Computed values

With r²SCAN+rVV10, we obtain for monoclinic Lu2V2O7 [C2/m, monoclinic] (remark: the magnetic order is undecided) a net magnetic moment μ of 0.18 Bohr magnetons per atom. In the lab, Lu2V2O7 (Fd-3m) shows a net moment of 0.176 μB/atom (at 5 K, by magnetisation measurements, on a polycrystal). With r2SCAN, we obtain for rhombohedral Cd2SnO4 [R-3, rhombohedral] a mass density of 6.31 g/cm3, a formation energy with respect to competing phases of 149 meV per atom and a cohesive energy of 3.79 eV/atom. With r²SCAN+rVV10, we obtain for rhombohedral MnGe2S4 [R-3m, rhombohedral] an E_exf per unit area of 20.48 meV Å⁻². Calculations on orthorhombic Gd5Y3O12 [I2_12_12_1, orthorhombic] (ion: O, by: vacancy, directions: 3) with a search for hops corrected in HSE06 (with a learned potential, which alone relaxed some or all structures) (remark: here with no correction for the supercell's size) yield an O vacancy migration barrier for 3D diffusion (HSE06) of 0.90 eV. Calculations on rhombohedral Bi6SbO12 [R-3, rhombohedral] with PBEsol yield a rigidity modulus of 30 GPa and a Young modulus of 83 GPa. Calculations on Pd at infinite dilution in tetragonal Zr5Si4 [P4_12_12, tetragonal] with r2SCAN yield a palladium heat of solution of -0.03 eV, a Pd solution enthalpy at saturation of 1.14 eV and a lattice volume change per dissolved palladium atom of -8.5 Å^3. With r²SCAN+rVV10, we obtain for hcp Zn [P6_3/mmc, hexagonal] a net magnetic moment μ of 0.00 Bohr magnetons per atom. With rev-vdW-DF2, we obtain for HfSiTe4 [Cmc21] a mass density of 6.93 g/cm3 and a formation energy with respect to competing phases of -4 meV per atom. Calculations on Ba3Pt8Tl [R3m] with PBEsol yield a theoretical bandgap energy of 0.00 eV. With r²SCAN, against HSE06's band edges, we obtain for As at an interstitial site (As(i)) in monoclinic Bi2Si2O7 [C2/m, monoclinic] a donor CTL below the CB minimum of 1.21 eV, an acceptor energy level E_A measured from the top of the valence band of 2.27 eV and a deepest defect level measured from the nearest band edge of 1.29 eV. Calculations on tetragonal Nb4FeP [I422, tetragonal] with r2SCAN yield an incompressibility of 194 GPa. With r²SCAN+U, scaled to measurement, we obtain for tetragonal Ba2CaWO6 [I4/m, tetragonal] a r2SCAN+U-derived photon energy of Mn(II) emission of 1.95 eV. With r2SCAN, we obtain for trigonal Mg32Nb15SbO72 [P3, trigonal] a theoretical bandgap energy of 4.18 eV. With r²SCAN+rVV10, we obtain for trigonal Pb2Sb2Te5 [P-3m1, trigonal] a mass density of 7.12 g/cm3, a formation energy with respect to competing phases of 13 meV per atom and a cohesive energy of 2.96 eV/atom. Calculations on orthorhombic LaIrIn4 [Pmma, orthorhombic] with r2SCAN yield a rigidity modulus of 40 GPa and a Young modulus of 104 GPa. Calculations on monoclinic ordered Ta0.5Nb0.5O2 [C2/m, monoclinic] with HSE06 yield a theoretical bandgap energy of 0.84 eV. With r2SCAN, we obtain for the (331) face of cubic Zr6Rh7Al16 [Fm-3m, cubic] a surface energy σ of 1.98 J/m². Calculations on thortveitite-type In2Ge2O7 with HSE06 (remark: or more) yield a smallest HSE06-calculated vertical energy difference between the electron band and the next band near the CB edge of 3 eV. Calculations on monoclinic La2AlN3 [C2/c, monoclinic] with HSE06 yield a theoretical bandgap energy of 2.57 eV. Calculations on tetragonal Gd4PbSb2 [I-42d, tetragonal] with r²SCAN+rVV10 yield a site magnetic moment (max.) of 7.28 Bohr magnetons, a saturation magnetization of 1.73 T, an unsigned degree of spin polarisation at E_F of 100 % and a lowest energy among non-FM spin configurations, referenced to FM of 62 meV per magnetic atom. With r2SCAN, we obtain for trigonal PmTiSbO6 [P312, trigonal] a V/N of 13.1 Å³ per atom. Calculations on the (001) face of tetragonal DyTiSi [P4/nmm, tetragonal] with r2SCAN yield a surface energy σ of 0.83 J/m². Calculations on orthorhombic BaZn2Si2O7 [Cmcm, orthorhombic] with r2SCAN yield a net magnetic moment μ of 0.00 Bohr magnetons per atom. Calculations on Li at an interstitial site (Li(i)) in hexagonal GaS with the study of a defect (r²SCAN+rVV10, against HSE06's band edges) yield an E_form (mid-gap Fermi level, growth conditions favoring the defect) of 0.46 eV and an interstitial formation energy at mid-gap (elemental reference) of -1.20 eV. Calculations on rhombohedral ordered Ba0.4375Sr0.5Ca0.0625O [R-3m, rhombohedral] with r²SCAN0 yield a mass density of 5.50 g/cm3 and a formation energy with respect to competing phases of 40 meV per atom. Calculations on the (001) face of orthorhombic TaNb2Au [Cmmm, orthorhombic] with RPBE (remark: on (001), next to Nb) yield a RPBE activation energy for H2O dissociation from the gas phase of 0.89 eV, an activation barrier E_a for H2O(ads) dissociation calculated with the RPBE functional of 0.99 eV, a H2O dissociation TS energy (RPBE) of 0.885 eV and a DFT-RPBE energy of side-by-side H2O dissociation products of -1.09 eV. Calculations on tetragonal YMnSi [P4/nmm, tetragonal] with PBEsol yield a mass density of 5.37 g/cm3, a formation energy with respect to competing phases of 40 meV per atom and a Fermi-level density of states of 0.84 per eV per atom. With r2SCAN, we obtain for Ga2Si2O7 [C2/c] a mass density of 4.20 g/cm3, a formation energy with respect to competing phases of 27 meV per atom and a cohesive energy of 5.71 eV/atom. Calculations on monoclinic La2W3O12 [C2/c, monoclinic] with HSE06 (on a learned potential's structures, which DFT didn't relax again where its forces were small, with any size correction from that potential's own relaxations, and in HSE06's lattice) yield a lowest barrier to long-range interstitial Cu migration with the HSE06 hybrid functional of 1.938 eV. Calculations on tetragonal LiCaSnN [I4mm, tetragonal] with HSE06 yield a theoretical bandgap energy of 0.00 eV. With HSE06, we obtain for tetragonal Pr2NbO4(AsO4) [I-4m2, tetragonal] (remark: 4f levels left out) a theoretical direct gap E_g^dir of 6.04 eV. With HSE06, we obtain for alpha-Ga2O3 [R-3c, rhombohedral] a ΔH_f of -1.93 eV/atom. In experiments on Ga2O3 (C2/m), the formation enthalpy is -1080 kJ/mol, or -2.24 eV/atom (298 K).